According to DFT (r2SCAN), CsLi2(SH)3 (P21/m) has a calculated band gap of 4.18 eV. According to hybrid DFT (HSE06), full-Heusler Ru2TiGe has a calculated band gap of 0.69 eV. As measured, HfGeTe4 (Cmc21) has an optical gap of 0.6 eV (assuming an indirect gap, at room temperature, from a Tauc plot of absorption). According to hybrid DFT (HSE06), HfGeTe4 (Cmc21) has a calculated band gap of 0.78 eV. According to hybrid DFT (HSE06), orthorhombic Li2MnSiSe4 (Pmn2_1) has a calculated band gap of 3.31 eV. According to DFT (r2SCAN), trigonal RbK2Gd(AsO4)2 (P-3m1) has a calculated band gap of 4.61 eV. At the r²SCAN+U level, tetragonal europium nickel oxide Eu2NiO4 (I4/mmm) shows a calculated band gap of 0.00 eV. At the hybrid DFT (HSE06) level, monoclinic thallium beryllium gallium bromide TlBeGaBr4 (P2_1/m) shows a calculated band gap of 3.68 eV. According to hybrid DFT (HSE06), orthorhombic potassium thallium niobium oxide K2TlNbO4 (Fmm2) has a calculated band gap of 3.94 eV. At the hybrid DFT (HSE06) level, tetragonal intermetallic Ba4SnBi4 (P4_2/nmc) shows a calculated band gap of 0.11 eV. According to hybrid DFT (HSE06), monoclinic TaS4I (C2/c) has a calculated band gap of 0.00 eV. At the hybrid DFT (HSE06) level, trigonal potassium sodium technetium bromide KNaTcBr6 (P-31c) shows a calculated band gap of 2.91 eV. According to hybrid DFT (HSE06), monoclinic iron vanadium selenide Fe2VSe4 (Cm) has a calculated band gap of 0.74 eV. According to hybrid DFT (HSE06), Dy3NS3 (Pnma) (remark: 4f levels left out) has a calculated band gap of 2.27 eV. At the DFT (r2SCAN) level, tetragonal intermetallic Sr2NiPt3Al4 (P-4m2) shows a calculated band gap of 0.00 eV. According to r²SCAN+rVV10, monoclinic Tl3UGe2Te6 (C2/m) has a calculated band gap of 0.47 eV. According to DFT (r2SCAN), cubic barium calcium rhodium oxide Ba2CaRhO6 (Fm-3m) has a calculated band gap of 0.38 eV. According to hybrid DFT (HSE06), monoclinic C9H10AgNO2 (P2_1) has a calculated band gap of 4.80 eV. According to hybrid DFT (HSE06), monoclinic potassium strontium magnesium bromide K2SrMgBr6 (P2_1/c) has a calculated band gap of 5.62 eV. At the hybrid DFT (HSE06) level, trigonal intermetallic FeNi (P-3m1) shows a calculated band gap of 0.00 eV. According to hybrid DFT (HSE06), Ba6PdSb2N (P21/c) has a calculated band gap of 0.00 eV. At the hybrid DFT (HSE06) level, orthorhombic calcium manganese phosphide CaMnP2 (Pnma) shows a calculated band gap of 0.00 eV. At the DFT (r2SCAN) level, delafossite PrCuO2 (remark: 4f levels left out) shows a calculated band gap of 2.58 eV. At the r²SCAN+rVV10 level, monoclinic cesium barium protactinium telluride Cs3Ba2PaTe6 (C2/m) shows a calculated band gap of 1.44 eV. At the hybrid DFT (HSE06) level, Ba2Ti2F11 (P3221) shows a calculated band gap of 0.49 eV.